Computed values

Au4PtCr3 (P2/m, No. 10) was studied in r²SCAN, where its volume equals 16 Å³/atom.

Within CAM-B3LYP, MgK2SiSe4 (I-42m) is found to have a volume of 32 Å³/atom.

Ba2SrZr3O9 (Cmm2) was studied in GGA-PBEsol, where its volume equals 14 Å³/atom.

Within GGA-PBEsol, W4MgCaO10 (Amm2, No. 38) is found to have a volume of 12 Å³/atom.

Within MACE-MPA-0 (machine-learned potential), digadolinium carbide (R-3m, No. 166) (-2% uniaxial strain along [0001]) is found to have a volume of 23 Å³/atom.

Within optB88-vdW, potassium cyanamide (C2/m, No. 12) is found to have a volume of 18 Å³/atom.

Within r²SCAN+D3(BJ), C10H22 (P-1) is found to have a volume of 7 Å³/atom. In the lab, it shows a volume of 7.93 Å³/atom (150 K, diffraction).

AgMg2Cl5 (Cmcm, No. 63) was studied in r²SCAN+D3(BJ), where its volume equals 22 Å³/atom.

CaLaSe2 (P4/mmm) (+0.75% biaxial strain in the (001) plane) was studied in DFT-LDA, where its volume equals 26 Å³/atom.

BaSrNH (Cm) was studied in r²SCAN, where its volume equals 21 Å³/atom.

IrCr2 (Fd-3m, No. 227) (+1% biaxial strain in the (001) plane) was studied in r²SCAN+rVV10, where its volume equals 12 Å³/atom.

iron chromium sulfide (Fd-3m, No. 227) (+0.5% uniaxial strain along [001]) was studied in GGA-PBEsol, where its volume equals 16 Å³/atom. As measured, unstrained FeCr2S4 (Fd-3m) has a volume of 17.83 Å³/atom (diffraction).

Within r²SCAN, PbZnCu2Se4 (I-42m, No. 121) is found to have a volume of 24 Å³/atom.

Within r²SCAN, Mn2Ag5Sb (I4mm, No. 107) is found to have a volume of 18 Å³/atom.

Ni7Si (P-6m2) was studied in DFT-LDA, where its volume equals 10 Å³/atom.

Within PET-OMAD-S (machine-learned potential), RbAgCdS2 (P2/c) is found to have a volume of 26 Å³/atom.

21H-SiC (P3m1) (+2% biaxial strain in the (0001) plane) was studied in r²SCAN, where its volume equals 11 Å³/atom. When unstrained SiC (R3m) is measured, the volume is 10.33 Å³/atom (diffraction).

Ag2USi2 (P4/nmm, No. 129) was studied in PET-OMat-S (machine-learned potential), where its volume equals 19 Å³/atom.

Ga4CuPd3La2 (P-4m2, No. 115) (-2.4% uniaxial strain along [100]) was studied in PET-OMAD-S (machine-learned potential), where its volume equals 19 Å³/atom.

Within GGA-PBEsol, Al2WNb3C2 (P3m1, No. 156) is found to have a volume of 14 Å³/atom.

PtMoNb2 (P4/mmm, No. 123) was studied in MACE-MPA-0 (machine-learned potential), where its volume equals 17 Å³/atom.

Hf3WSc3N8 (R-3m, No. 166) was studied in GGA-PBEsol, where its volume equals 12 Å³/atom.

TiCaN2 (I-42d, No. 122) was studied in MACE-MPA-0 (machine-learned potential), where its volume equals 15 Å³/atom. When TiCaN2 (Pmmn) is measured, the volume is 13.41 Å³/atom (293 K, diffraction).

BeCdPb2Se4 (P3m1, No. 156) was studied in r²SCAN, where its volume equals 30 Å³/atom.